Simulation summary

| compound | space group | system | functional | remark | result | experiment |
|---|---|---|---|---|---|---|
| CdHg₂Zn₂Se₅ | Imm2, no. 44 | - | HSE | - | formation energy per atom -0.61 eV atom⁻¹ | - |
| CaLa₂CBi | P4/mmm, no. 123 | V_Bi⁰ center, 30-atom cell | r²SCAN | - | average outward breathing displacement of the defect's nearest neighbours 0.008 Å; maximum host-atom displacement 0.484 Å | - |
| Rb₂OsF₂Cl₄ | C2/m, no. 12 | V_Rb⁰ center, 36-atom cell, from the pure elements | GGA-PBEsol | - | formation enthalpy 3.45 eV | - |
| Nb3N | Pnma | Hf substituting for Nb (14-fold site), 1 in 24 | GGA-PBEsol | - | electronic density of states near the Fermi level (within about 0.4 eV) 0.549 states/eV per atom | - |
| Ca₃IrNi₆B₂ | C2/m, no. 12 | C_B center, 1 in 6 | BEEF-vdW | doubtful: it includes the strain energy of another functional's geometry | ΔE_sub 0.89 eV | - |
| Ca₂AlGa₃B₄O₁₄ | R3, no. 146 | - | r²SCAN | - | electron band mass 0.60 m_0 | - |
| Cu₄SnPb₇ | P4̄3m, no. 215 | - | r²SCAN | - | enthalpy of mixing ΔH_mix from the Fm3̄m end members CuSn₂ and CuPb₂ 3.698 meV atom⁻¹ | - |
| Sr₄SeSI₄ | C2/m, no. 12 | - | PET-OMAD-S+D3(BJ) (machine-learned potential) | - | formation energy per atom -2.11 eV atom⁻¹ | - |
| HfCuZn | P31m, no. 157 | Mg_Zn center, 1 in 9 | r²SCAN | - | electronic density of states near the Fermi level (within about 0.4 eV) 0.569 states/eV per atom | - |
| Sr2Cu3O5 | Cmmm | - | r²SCAN | - | cell parameter a 3.907 Å; cell length b 19.37 Å; c lattice constant 3.474 Å | a = 3.929 Å (290 K, powder X-ray diffraction, on the paper's own axes) |
| Y₂In₄O₉ | Cm, no. 8 | - | SevenNet-l3i5 (machine-learned potential) | - | formation energy per atom -2.16 eV atom⁻¹ | - |
| Ag₂HgGeSe₄ | I4̄2m, no. 121 | (100) surface, 14.7 Å film | GGA-PBEsol | - | ionization potential 5.82 eV | - |
| TaRu₂ | I4₁/amd, no. 141 | - | HSE | doubtful: it includes the strain energy of another functional's geometry | formation energy per atom -0.34 eV atom⁻¹ | - |
| In5GaTeSe5 | Cm | sheet, 1 layer | HSE06+D3 | doubtful | conduction band minimum below the vacuum level 4.03 eV | - |
| Ag₇Al | I4/mmm, no. 139 | - | HSE | - | electronic density of states near the Fermi level (within about 0.2 eV) 0.234 states/eV per atom | - |
| InGa₅PAs₅ | Pm, no. 6 | - | HSE | - | calculated largest gap near E_F 1.302 eV; calculated ε(lowest unoccupied) − ε(highest occupied) 1.302 eV | - |